DFT results

1. MgHg<sub>5</sub>SeTe<sub>5</sub> [P3m1, no. 156]: r2SCAN calculated band-gap energy 0.0 eV
2. Ti2ZrMoC4 [C2/m]: HSE06 cell volume per atom 11 Å³ per atom
3. RbSr2BiO5 [Immm]: HSE06 calculated band-gap energy 2.9 eV
4. Al<sub>7</sub>PAs<sub>6</sub> [R3m, no. 160]: GFN1-xTB (tight binding) cell volume per atom 22 Å³ per atom
5. Hf<sub>2</sub>Ni<sub>2</sub>Zn<sub>3</sub> [C2/m, no. 12]: MACE-MPA-0 (machine-learned potential) cell volume per atom 15 Å³ per atom
6. CsYbS<sub>2</sub> [P6<sub>3</sub>/mmc, no. 194]: r2SCAN bulk modulus B<sub>0</sub> 48 GPa
7. CaAuAs [P-6m2]: RPA@r2SCAN (remark: doubtful: it includes the strain energy of another functional's geometry) formation enthalpy -0.8 eV/atom
8. C<sub>6</sub>H<sub>18</sub>B<sub>3</sub>Cl<sub>6</sub>N<sub>3</sub>Ge<sub>3</sub> [R3c, no. 161]: DD-RSH-CAM calculated minimum vertical band gap 8.287 eV
9. TiW<sub>2</sub>Se<sub>4</sub>Te<sub>2</sub> [P3m1, no. 156]: r2SCAN+rVV10 near-Fermi-level density of states (DOS, window half-width ≈ 0.2 eV) 0.298 states/eV per atom
10. wurtzite GaP [P63mc], +4.5% shear strain between [1-100] and [0001]: r2SCAN calculated minimum vertical band gap 1.670 eV; vs experiment: GaP (P63mc): band gap = 2.19 eV (nanostructure, film, 10 K, photoluminescence excitation)
11. BaScCuSe3 [Cmcm]: r2SCAN longest Sc–X distance (X = first-shell neighbor) 2.769 Å
12. C12H12S4 [P21/c], at 1 GPa: DD-RSH-CAM calculated band-gap energy 3.1 eV
13. B6NSb5 [Pmm2]: PET-OMat-S (machine-learned potential) lowest zone-center optical phonon frequency (negative if imaginary) -468.8 cm-1
14. Sb<sub>4</sub>SSe<sub>5</sub> [C2/m, no. 12], -3.6% biaxial strain in the (001) plane: r2SCAN longest Se–X distance (X = first-shell neighbor) 3.267 Å, lattice strain perpendicular to the (001) planes 2.991 %
15. CoSbSe<sub>4</sub> [C2/m, no. 12]: HSE06 calculated band-gap energy 0.0 eV
16. Ta<sub>6</sub>S [P-1, no. 2]: HSE06 formation enthalpy -0.4 eV/atom
17. In<sub>7</sub>P<sub>4</sub>As<sub>3</sub> [R3m, no. 160], R3m order with 29% unlike pairs: SevenNet-l3i5 (machine-learned potential) bulk modulus B<sub>0</sub> 53 GPa
18. SnBi<sub>4</sub>S<sub>7</sub> [P-3m1, no. 164]: vdW-DF-cx formation enthalpy -0.5 eV/atom
19. LaZrNO2 [I212121]: r2SCAN calculated band-gap energy 2.7 eV; vs experiment: LaZrNO2 (Pnma): band gap = 2.8 eV
20. Cu<sub>2</sub>In<sub>2</sub>SnSb [R3m, no. 160]: TM formation enthalpy 0.0 eV/atom
21. Sc2FeAlC [P4/mmm], at 9 GPa: HSE06 cell volume per atom 14 Å³ per atom
22. Ba<sub>2</sub>ZnO<sub>3</sub> [P-3m1, no. 164]: PBEsol formation enthalpy -2.0 eV/atom
23. BaCaSr<sub>2</sub>Zn<sub>2</sub>Bi<sub>4</sub> [Cm, no. 8], +3% biaxial strain in the (001) plane: PET-OMat-S (machine-learned potential) strain energy 9.199 meV per atom, average in-plane stress (σ<sub>xx</sub> + σ<sub>yy</sub>)/2 (tensile > 0) 1.470 GPa
24. Fe7Ni [Pmmm]: OFR2 (remark: doubtful: it includes the strain energy of another functional's geometry) formation enthalpy 0.0 eV/atom